Simulation summary

1. Mg2ZnO3 in I4/mmm, -1.2% uniaxial strain along [110]: rigid-ion Morse (force field) volume 9.3 Å³ per atom
2. LuMgPO in R-3m, #166: HSE12 calculated smallest direct gap 2.992 eV
3. Cr3Al in Fm-3m, #225: r²SCAN (remark: doubtful) largest spin moment on one atom 2.802 μB
4. D019 WCo3 in P6_3/mmc, #194, (0001) in-plane biaxial strain of -3%: EAM (force field) volume 11.6 Å³ per atom [lab value: unstrained WCo3 (P63/mmc): volume 11.69 Å³/atom (diffraction)]